First-principles data

formula  space group  experimental value  method  remark  result
SnTl2Cl6  Fm-3m  refractive index = 1.886 (powder, at 589 nm, grain immersion in white light)  HSE06 hybrid DFT  -  optical permittivity ε_opt 3.64; optical refractive index 1.91; optical birefringence 0.000; sub-gap reflectivity R 0.098; electronic dipole polarizability 26.9 Å³ per formula unit
SnInCuSe4  I-4  -  r2SCAN and r2SCAN+rVV10  -  optical permittivity ε_opt 9.21; lattice contribution to the permittivity ε_latt 2.72; optical refractive index 3.03; optical birefringence 0.037; sub-gap reflectivity R 0.254; electronic dipole polarizability 32.2 Å³ per formula unit
thortveitite-type Mn2P2O7  C2/m  refractive index = 1.695 (at 589 nm)  PBEsol+U  -  optical permittivity ε_opt 3.17; lattice contribution to the permittivity ε_latt 6.62; optical refractive index 1.78; optical birefringence 0.034; sub-gap reflectivity R 0.079; electronic dipole polarizability 12.8 Å³ per formula unit
Ba3Al2N4  Pnna  -  HSE06 hybrid DFT  -  optical permittivity ε_opt 5.52; optical refractive index 2.35; optical birefringence 0.043; sub-gap reflectivity R 0.162; electronic dipole polarizability 22.9 Å³ per formula unit
CaFe2Sb2P6O24  R-3  -  HSE06 hybrid DFT  -  optical permittivity ε_opt 2.92; optical refractive index 1.71; optical birefringence 0.013; sub-gap reflectivity R 0.068; electronic dipole polarizability 41.3 Å³ per formula unit
Y4CaSi3O13  P6_3  Y4CaSi3O13 (P63/m): refractive index = 1.816 (single crystal, along c, 300 K, Nd-doped)  r2SCAN meta-GGA  -  optical permittivity ε_opt 3.39; lattice contribution to the permittivity ε_latt 12.9; optical refractive index 1.84; optical birefringence 0.008; sub-gap reflectivity R 0.088; electronic dipole polarizability 27.2 Å³ per formula unit
NbInBa4O8  Cmmm  -  HSE06 hybrid DFT  -  optical permittivity ε_opt 3.99; optical refractive index 2.00; optical birefringence 0.022; sub-gap reflectivity R 0.111; electronic dipole polarizability 27.6 Å³ per formula unit
ZrMnF6  R-3  -  HSE06 hybrid DFT  -  optical permittivity ε_opt 2.06; optical refractive index 1.44; optical birefringence 0.005; sub-gap reflectivity R 0.032; electronic dipole polarizability 8.22 Å³ per formula unit
Ir2ZnS4  Fd-3m  -  r2SCAN meta-GGA  -  optical permittivity ε_opt 10.5; lattice contribution to the permittivity ε_latt 1.15; optical refractive index 3.24; optical birefringence 0.000; sub-gap reflectivity R 0.279; electronic dipole polarizability 22.7 Å³ per formula unit
Ni3As2O8  Cmce  -  HSE06 hybrid DFT  -  optical permittivity ε_opt 3.82; optical refractive index 1.95; optical birefringence 0.019; sub-gap reflectivity R 0.104; electronic dipole polarizability 15.8 Å³ per formula unit
ScLaO3  R-3c  ScLaO3 (Pnma): refractive index = 2.15 (film, ellipsometry at 400 nm)  r2SCAN meta-GGA  has imaginary modes  optical permittivity ε_opt 4.67; optical refractive index 2.16; optical birefringence 0.099; sub-gap reflectivity R 0.135; electronic dipole polarizability 8.73 Å³ per formula unit; max. polar LO freq. 675 1/cm
A-La2O3  -  electronic permittivity = 4 (from refractive index squared), refractive index = 2.03 (at 589 nm, only one index listed)  r2SCAN meta-GGA  -  optical permittivity ε_opt 4.45; lattice contribution to the permittivity ε_latt 21.7; optical refractive index 2.11; optical birefringence 0.027; sub-gap reflectivity R 0.127; electronic dipole polarizability 10.5 Å³ per formula unit
orthorhombic VLi3F6  -  -  r2SCAN+U and HSE06  -  optical permittivity ε_opt 2.13; lattice contribution to the permittivity ε_latt 5.36; optical refractive index 1.46; optical birefringence 0.035; sub-gap reflectivity R 0.035; electronic dipole polarizability 6.56 Å³ per formula unit
CaTeO4  Pbcn  -  HSE06 hybrid DFT  -  optical permittivity ε_opt 3.13; optical refractive index 1.77; optical birefringence 0.137; sub-gap reflectivity R 0.077; electronic dipole polarizability 8.24 Å³ per formula unit
TiBi2O5  Cmc2_1  -  r2SCAN meta-GGA  -  optical permittivity ε_opt 5.09; lattice contribution to the permittivity ε_latt 28.2; optical refractive index 2.26; optical birefringence 0.012; sub-gap reflectivity R 0.149; electronic dipole polarizability 17.1 Å³ per formula unit
O3-RhNaO2  -  -  r2SCAN meta-GGA  -  optical permittivity ε_opt 5.84; lattice contribution to the permittivity ε_latt 3.53; optical refractive index 2.42; optical birefringence 0.799; sub-gap reflectivity R 0.172; electronic dipole polarizability 6.33 Å³ per formula unit
CoSrBaO4  P2_1/m  -  r2SCAN+U and HSE06  has imaginary modes  optical permittivity ε_opt 3.69; optical refractive index 1.92; optical birefringence 0.049; sub-gap reflectivity R 0.099; electronic dipole polarizability 13.2 Å³ per formula unit; max. polar LO freq. 731 1/cm
NaNdS2O8  P-1  -  r2SCAN meta-GGA  -  optical permittivity ε_opt 2.70; lattice contribution to the permittivity ε_latt 4.99; optical refractive index 1.64; optical birefringence 0.054; sub-gap reflectivity R 0.059; electronic dipole polarizability 13.2 Å³ per formula unit
NaCrF4  P21/c  -  HSE06 hybrid DFT  -  optical permittivity ε_opt 2.17; optical refractive index 1.47; optical birefringence 0.018; sub-gap reflectivity R 0.037; electronic dipole polarizability 4.98 Å³ per formula unit
BaSiP2  I-42d  -  HSE06 hybrid DFT  -  optical permittivity ε_opt 8.60; optical refractive index 2.93; optical birefringence 0.275; sub-gap reflectivity R 0.242; electronic dipole polarizability 16.7 Å³ per formula unit
FeNiO3  R3  -  r2SCAN+U and HSE06  -  optical permittivity ε_opt 9.72; lattice contribution to the permittivity ε_latt 6.75; optical refractive index 3.12; optical birefringence 0.146; sub-gap reflectivity R 0.264; electronic dipole polarizability 8.60 Å³ per formula unit
CdZnTeSe  I212121  -  r2SCAN and r2SCAN+rVV10  -  optical permittivity ε_opt 7.19; lattice contribution to the permittivity ε_latt 3.16; optical refractive index 2.68; optical birefringence 0.029; sub-gap reflectivity R 0.209; electronic dipole polarizability 18.1 Å³ per formula unit
PuF3  P6_3/mmc  PuF3 (P-3c1): refractive index = 1.684 (at 589 nm, in the basal plane)  r2SCAN and HSE06  -  optical permittivity ε_opt 2.88; lattice contribution to the permittivity ε_latt 9.72; optical refractive index 1.70; optical birefringence 0.029; sub-gap reflectivity R 0.067; electronic dipole polarizability 4.81 Å³ per formula unit
In2Se3  Cc  In2Se3 (phase not stated): electronic permittivity = 9.53  HSE06 hybrid DFT  -  optical permittivity ε_opt 6.63; optical refractive index 2.58; optical birefringence 0.050; sub-gap reflectivity R 0.194; electronic dipole polarizability 22.7 Å³ per formula unit
MgCdSi2P4  I-4  -  r2SCAN meta-GGA  -  optical permittivity ε_opt 8.65; lattice contribution to the permittivity ε_latt 2.39; optical refractive index 2.94; optical birefringence 0.012; sub-gap reflectivity R 0.243; electronic dipole polarizability 28.9 Å³ per formula unit
AgSrSb  P6_3/mmc  -  r2SCAN and r2SCAN+rVV10  -  optical permittivity ε_opt 12.9; lattice contribution to the permittivity ε_latt 10.6; optical refractive index 3.59; optical birefringence 0.676; sub-gap reflectivity R 0.319; electronic dipole polarizability 16.0 Å³ per formula unit
SrCaYBiO6  P-1  -  r2SCAN meta-GGA  -  optical permittivity ε_opt 4.17; lattice contribution to the permittivity ε_latt 17.7; optical refractive index 2.04; optical birefringence 0.027; sub-gap reflectivity R 0.117; electronic dipole polarizability 17.6 Å³ per formula unit
Ba2CaBi2  Cmc21  -  r2SCAN and r2SCAN+rVV10  -  optical permittivity ε_opt 8.47; lattice contribution to the permittivity ε_latt 6.46; optical refractive index 2.91; optical birefringence 0.065; sub-gap reflectivity R 0.239; electronic dipole polarizability 36.9 Å³ per formula unit
CaH2F4  Fddd  -  HSE06 hybrid DFT  -  optical permittivity ε_opt 1.95; optical refractive index 1.40; optical birefringence 0.069; sub-gap reflectivity R 0.027; electronic dipole polarizability 4.23 Å³ per formula unit
Mg2GeSiN4  Pmn2_1  -  r2SCAN meta-GGA  -  optical permittivity ε_opt 4.40; lattice contribution to the permittivity ε_latt 4.06; optical refractive index 2.10; optical birefringence 0.101; sub-gap reflectivity R 0.126; electronic dipole polarizability 11.3 Å³ per formula unit
TlKO  C2/m  -  r2SCAN meta-GGA  -  optical permittivity ε_opt 4.62; lattice contribution to the permittivity ε_latt 4.94; optical refractive index 2.15; optical birefringence 0.256; sub-gap reflectivity R 0.133; electronic dipole polarizability 9.18 Å³ per formula unit
PdK2F6  P-3m1  -  r2SCAN meta-GGA  -  optical permittivity ε_opt 2.45; lattice contribution to the permittivity ε_latt 3.68; optical refractive index 1.57; optical birefringence 0.050; sub-gap reflectivity R 0.049; electronic dipole polarizability 10.1 Å³ per formula unit